Simulation summary

Crystal & Space group & Method & Volume [Å^3/atom] & expt. \\
\hline
Sb & Cmce & r2SCAN+D4 & 32.4 & Sb (R-3m): volume 29.99 Å³/atom (78 K, diffraction) \\
CaTaWC & Amm2, No. 38 & r2SCAN meta-GGA & 19.4 & - \\